DFT-r2SCAN run on ordered W0.75Mo0.25S1.75Se0.25 [P3m1, trigonal], under uniaxial strain of -1.5% in the [1-100] direction (remark: doubtful) finished: electron effective mass = 0.56 electron masses
optB88-vdW run on ruthenium niobium nitride (RuNb2N3) [P-62m, hexagonal] finished: calculated band gap = 0.00 eV
GFN1-xTB (tight binding) run on diamond cubic Sn, under uniaxial strain of -1.6% in the [001] direction finished: volume = 34.3 Å³ per atom; vs measured: unstrained Sn (Fd-3m): volume = 34.19 Å³/atom (diffraction)
DFT-r2SCAN run on W2S3Se, sheet, +1.5% uniaxial strain along a shortest lattice vector finished: calculated smallest direct gap = 1.982 eV